Computed values

Crystal, Space group, System, experimental value, Theory, Remark, Result
germanium disulphide, -, two-dimensional (2D) nanosheet, -, PBE+D3(BJ), -, electron affinity 4.33 eV
Rh2Co7Ag3, P3m1, -, -, PBEsol, -, lattice constant a 2.628 Å; lattice constant c 25.38 Å
In2N7SSc2Y4, "I4mm, No. 107", pair arrangement: intermediate, -, r2SCAN+rVV10, doubtful, interaction energy of the pair (negative for attraction) 1.003 eV
GeMg2O6Si, "R3, No. 146", "neutral antisite silicon on the magnesium sublattice (site 2 of 2), supercell size: 40 atoms", -, PBEsol0, -, theoretical gap between filled and empty levels 3.787 eV
HfSSe, "P3m1, No. 156", "two-dimensional (2D) nanosheet, 4-layer stack", -, PBE, -, theoretical band gap 0.65 eV
rutile-type silicon(IV) oxide (100), -, 6.4 Å slab, "bulk SiO2 (P42/mnm): optical gap 8.75 eV (single crystal, 290 K, optical absorption threshold)", r2SCAN+D3(BJ), -, theoretical band gap 5.28 eV
LuThAl6, P-6m2, "neutral Al vacancy (12-fold site), 24-atom cell, from the pure elements", -, LDA, doubtful: it includes the strain energy of another functional's geometry, formation energy 1.82 eV
MoSe4W, "C2/m, No. 12", -, -, r2SCAN+D3(BJ), -, mean spacing of the layers 6.517 Å
BC5Li (010), "Amm2, No. 38", 7.6 Å slab, -, PBE, -, surface energy 3.17 J/m²
L10 NiZn (110), -, 9.6 Å slab, -, PET-MAD-S 1.6 (machine-learned potential), -, surface energy 1.83 J/m²
InGaSe2, R3m, "sheet, 3 layers", -, PBE, doubtful, ionization potential 5.66 eV
FeSb2Sc3Y3, "Amm2, No. 38", -, -, LDA, -, volume 22.7 Å³ per atom
HfZrPtS6, -, "neutral Hf-on-Pt antisite in a sheet, 36-atom cell, from the pure elements", -, PET-MAD-S 1.6 (machine-learned potential), -, formation energy -4.84 eV
IrPt3Si4, "Pm, No. 6", "substitutional gallium impurity at the silicon site (site 1 of 4), Ga doping level: 12.5%", -, r2SCAN, -, density of states within about 0.4 eV of the Fermi level 0.191 states/eV per atom
Pb4S3Se (10-10), "R-3m, No. 166", 4.9 Å slab, -, revPBE, doubtful: it includes the strain energy of another functional's geometry, surface energy 0.22 J/m²
PbSSnTe, "R3m, No. 160", "neutral vacancy on the sulfur sublattice, 28-site supercell, all Δμ = 0 relative to the elemental phases", -, PBE, -, formation energy 1.92 eV
Cl6CsK5, "C2/m, No. 12", "substitutional tellurium impurity at the chlorine site (next to 6 K), Te doping level: 5.56%", -, PBE, -, lattice constant a 15.38 Å; lattice constant b 4.627 Å; lattice constant c 13.09 Å; mean distance from the doped site to its 6 nearest neighbours 3.428 Å; change in volume per atom 2.561 %
As2In5Sb3, "Cm, No. 8", "neutral vacancy on the arsenic sublattice (site 1 of 2), 30-site supercell, all Δμ = 0 relative to the elemental phases", -, LDA, doubtful: it includes the strain energy of another functional's geometry, formation energy 2.41 eV
6H-Ba4O9Ta2, "P63/m, No. 176", "neutral vacancy on the barium sublattice (site 3 of 3), supercell size: 30 atoms", -, PBE, -, net spin moment of the cell 2 μB; largest spin moment on one atom 0.253 μB
Mg2SiO4, Fd-3m, "Ga substituting for Si, 25% Ga", "undoped Mg2SiO4 (forsterite, Pnma): band gap 8.8 eV (298 K, approximate value)", LAK, -, theoretical widest gap near the Fermi level 5.425 eV; theoretical gap between filled and empty levels 0.000 eV
CoPdNi4Si12, Cmmm, -, -, PBEsol, -, density of states within about 0.4 eV of the Fermi level 0.231 states/eV per atom
MoSe4Zr, "P-6m2, No. 187", "substitutional phosphorus impurity at the selenium site (next to 3 Zr), substituted fraction x = 1/16", -, rVV10, -, density of states within about 0.4 eV of the Fermi level 0.242 states/eV per atom
AuPd3Sn2, "P-3m1, No. 164", "neutral vacancy on the gold sublattice, 36-site supercell, all Δμ = 0 relative to the elemental phases", -, revPBE, doubtful: it includes the strain energy of another functional's geometry, formation energy 0.30 eV
Cd4S3Se, "P3m1, No. 156", "substitutional indium impurity at the cadmium site (site 2 of 4), In doping level: 25%", -, PBE, -, theoretical gap between filled and empty levels 0.000 eV
S4SnZr, "P-3m1, No. 164", "substitutional selenium impurity at the sulfur site (site 2 of 4), substituted fraction x = 1/24", -, HSE06@PBE, -, theoretical widest gap near the Fermi level 1.743 eV; theoretical gap between filled and empty levels 1.743 eV
GeHSi3, -, "two-dimensional (2D) nanosheet, bromine replacing the outermost hydrogen", -, PBE, -, ionization potential 5.25 eV
cadmium metastannate (100), "C2/m, No. 12", 11.6 Å slab, -, HSE06@PBE, -, ionization potential 8.23 eV
As2Cd4S (11-20), "P3m1, No. 156", 8.9 Å slab, -, r2SCAN, -, electron affinity 4.13 eV
Se2Sn3Te (100), "Immm, No. 71", 6.5 Å slab, -, PBE, -, surface energy 0.39 J/m²
NbNiSi (110), "F-43m, No. 216", 9.9 Å slab, -, PET-OMat-S (machine-learned potential), -, surface energy 1.80 J/m²
C2TiZr (11-20), "R-3m, No. 166", 4.8 Å slab, -, r2SCAN, -, density of states within about 0.2 eV of the Fermi level 0.444 states/eV per atom
Al4AsP3, "Amm2, No. 38", -1.2% biaxial strain in the (001) plane, -, PBE+D3, -, theoretical widest gap near the Fermi level 1.216 eV; theoretical gap between filled and empty levels 1.216 eV